At the vdW-DF-cx level, NbMoS₂Se₂ [R3m] shows a mean density of states in a window of roughly ±0.2 eV centred on E_F of 0.486 states/eV per atom.
At the PBEsol level, Au6In2Bi [C2/m] shows a mean density of states in a window of roughly ±0.2 eV centred on E_F of 0.359 states/eV per atom.
At the rSCAN level, HfAg [P4/nmm] shows a mean density of states in a window of roughly ±0.2 eV centred on E_F of 0.525 states/eV per atom and an average band velocity magnitude at E_F of 4.832 10⁵ m/s.
At the r2SCAN+rVV10 level, Hf4RhCu [Cmmm] shows a mean density of states in a window of roughly ±0.2 eV centred on E_F of 0.524 states/eV per atom.
At the LDA (VWN) level, InSn₂ [I4/mmm] shows a mean density of states in a window of roughly ±0.2 eV centred on E_F of 0.514 states/eV per atom and an average band velocity magnitude at E_F of 11.48 10⁵ m/s.
At the rSCAN level, WMn₂Al [P4/mmm] (lattice parameters set to WMn₂In values) shows a mean density of states in a window of roughly ±0.2 eV centred on E_F of 0.547 states/eV per atom, an average band velocity magnitude at E_F of 3.500 10⁵ m/s, a spin polarization near E_F of 40.10 % and a maximum spin magnetic moment on a single atom of 3.456 μB.
At the HSE03 level, ScTiFe₂C [P4/mmm] (remark: doubtful: a missing or small moment may come from starting with too little spin, or none) shows a mean density of states in a window of roughly ±0.2 eV centred on E_F of 0.712 states/eV per atom.
According to HSE06, Nb₂W₄Mo₃ [P3̄m1] has a mean density of states in a window of roughly ±0.2 eV centred on E_F of 0.319 states/eV per atom.
At the r2SCAN level, IrCo₄NiGa₂ [R3̄m] shows a mean density of states in a window of roughly ±0.2 eV centred on E_F of 0.501 states/eV per atom, a spin polarization near E_F of -31.74 % and a maximum spin magnetic moment on a single atom of 1.694 μB.
According to PBEsol, Mo₂Co₃ [R3̄m] has a mean density of states in a window of roughly ±0.2 eV centred on E_F of 1.235 states/eV per atom, a spin polarization near E_F of -22.31 % and a maximum spin magnetic moment on a single atom of 1.450 μB.
According to r2SCAN, high-temperature cubic Ni₃Sn has a mean density of states in a window of roughly ±0.2 eV centred on E_F of 0.666 states/eV per atom and an average band velocity magnitude at E_F of 4.903 10⁵ m/s.
At the HSE06 level, Pd2AuIn4 [C2/m] shows a mean density of states in a window of roughly ±0.2 eV centred on E_F of 0.344 states/eV per atom.
According to SOGGA, RePt₃O₆ [Cmmm] has a mean density of states in a window of roughly ±0.2 eV centred on E_F of 0.545 states/eV per atom.
At the LDA level, TiCo₂Ni [I4̄m2] shows a mean density of states in a window of roughly ±0.2 eV centred on E_F of 0.944 states/eV per atom, an average band velocity magnitude at E_F of 2.256 10⁵ m/s, a spin polarization near E_F of -50.69 % and a maximum spin magnetic moment on a single atom of 1.104 μB.
According to SCAN+rVV10, Ti₃CrB₄ [R3̄m] has a mean density of states in a window of roughly ±0.2 eV centred on E_F of 0.383 states/eV per atom.
At the PBEsol level, Y₄AuZn [P4/mmm] shows a mean density of states in a window of roughly ±0.2 eV centred on E_F of 1.520 states/eV per atom.
According to HSE06, purple plague (AuAl₂) [Fm3̄m] (+2% uniaxial strain parallel to [110]) has a mean density of states in a window of roughly ±0.2 eV centred on E_F of 0.258 states/eV per atom and an average band velocity magnitude at E_F of 12.68 10⁵ m/s.
At the r2SCAN+rVV10 level, Fe₃Ni [R3̄m] shows a mean density of states in a window of roughly ±0.2 eV centred on E_F of 0.545 states/eV per atom, an average band velocity magnitude at E_F of 4.690 10⁵ m/s, a spin polarization near E_F of -52.48 % and a maximum spin magnetic moment on a single atom of 2.791 μB.
According to mBEEF, Pt₃AgIn₂ [P4/mmm] has a mean density of states in a window of roughly ±0.2 eV centred on E_F of 0.367 states/eV per atom.
According to r2SCAN+rVV10, CuAl2-type dichromium boride ((001) in-plane biaxial strain of +2%) has a mean density of states in a window of roughly ±0.2 eV centred on E_F of 0.808 states/eV per atom, an elastic strain energy of 12.88 meV/atom and a mean biaxial stress (tension positive) of 10.58 GPa.
According to r2SCAN+D3(BJ)-ATM, Ta₂IrAl₅ [C2/m] has a mean density of states in a window of roughly ±0.2 eV centred on E_F of 0.478 states/eV per atom.
According to HSE12s, CaAg₆Ge₂ [P4/mmm] ((001) in-plane biaxial strain of +2%) has a mean density of states in a window of roughly ±0.2 eV centred on E_F of 0.240 states/eV per atom, an elastic strain energy of 3.964 meV/atom and a mean biaxial stress (tension positive) of 1.383 GPa.
According to MS2, Mn₂Ga₃ [P3̄m1] ((0001) in-plane biaxial strain of -2.4%) has a mean density of states in a window of roughly ±0.2 eV centred on E_F of 0.644 states/eV per atom, a spin polarization near E_F of 27.47 % and a maximum spin magnetic moment on a single atom of 1.789 μB.
According to PBEsol+SOC, MnPtNi2 [P4/mmm] (on the lattice of MnPtPd2) has a mean density of states in a window of roughly ±0.2 eV centred on E_F of 0.991 states/eV per atom, a maximum spin magnetic moment on a single atom of 3.640 μB and a maximum absolute m_orb over all atomic sites of 0.043 μB.
According to LDA (VWN), VCo₂ [Fd3̄m] has a mean density of states in a window of roughly ±0.2 eV centred on E_F of 1.937 states/eV per atom.
According to LDA, D019 Fe₃Ga (+2% uniaxial strain parallel to [0001]) has a mean density of states in a window of roughly ±0.2 eV centred on E_F of 0.882 states/eV per atom, a spin polarization near E_F of 19.65 %, a maximum spin magnetic moment on a single atom of 2.015 μB, an elastic strain energy of 4.156 meV/atom and a stress along the uniaxial loading direction (positive for tension) of 5.960 GPa. As measured, unstrained Fe3Ga (Fm-3m) has an ordered moment of 2.5 μB (for Fe).
According to HSE12, Ta₂RuGe₂ [P4/mbm] (lattice parameters set to Hf₂RuGe₂ values) has a mean density of states in a window of roughly ±0.2 eV centred on E_F of 0.195 states/eV per atom.
At the r2SCAN+SOC level, Pd₆AuPt [P4/mmm] shows a mean density of states in a window of roughly ±0.2 eV centred on E_F of 1.610 states/eV per atom.
According to PBEsol, La₂Ir₅PtCd [Cm] (under 20 GPa pressure) has a mean density of states in a window of roughly ±0.2 eV centred on E_F of 0.885 states/eV per atom.
At the AM05 level, V₂Al [I4/mmm] shows a mean density of states in a window of roughly ±0.2 eV centred on E_F of 0.905 states/eV per atom and an average band velocity magnitude at E_F of 2.856 10⁵ m/s.
At the PBEsol level, A15 Ti₃Ir (+0.75% uniaxial strain parallel to [110]) (remark: doubtful: the cells may differ in a second way, such as a distortion that only some of them made, so their differences needn't come from the stated change) shows a mean density of states in a window of roughly ±0.2 eV centred on E_F of 1.291 states/eV per atom.
At the WC level, Fe₃InSn₂ [P6/mmm] (remark: not the ground state) shows a mean density of states in a window of roughly ±0.2 eV centred on E_F of 0.587 states/eV per atom, a spin polarization near E_F of -31.28 %, a maximum spin magnetic moment on a single atom of 1.780 μB and a M_orb for the most magnetic atomic species of 0.087 μB.